Calculated properties

Mo2 Nb1 S8 Sn1 (Amm2) by HSE06+D3(BJ) (remark: doubtful: it includes the strain energy of another functional's geometry) => formation enthalpy -0.7 eV atom⁻¹
Al1 Ga2 Hf1 Zn3 (P1) by r2SCAN => formation enthalpy -0.2 eV atom⁻¹
In1 Pd1 (C2/m) by HSE06 => formation enthalpy -0.7 eV atom⁻¹; vs observed: In1 Pd1 (Pm-3m): formation enthalpy = -122.8 kJ/mol, or -0.6364 eV/atom (powder, 320 K, liquid-tin solution calorimetry)
SrRuFeO6 (P-31m) by PBEsol (remark: not the ground state) => formation enthalpy -1.6 eV atom⁻¹
CaMnO3 (Pm-3m) by PBEsol (remark: not the ground state) => formation enthalpy -2.3 eV atom⁻¹; vs observed: CaMnO3 (Pnma): formation enthalpy = -1238 kJ/mol (powder)
CeAu2Ga2 (I4/mmm) by r2SCAN => formation enthalpy -0.6 eV atom⁻¹
SrRhPdO6 (P312) by PBEsol => formation enthalpy -1.1 eV atom⁻¹
Al8 Co2 Ni2 Ru1 W3 (Fmmm) by BEEF-vdW => formation enthalpy -0.3 eV atom⁻¹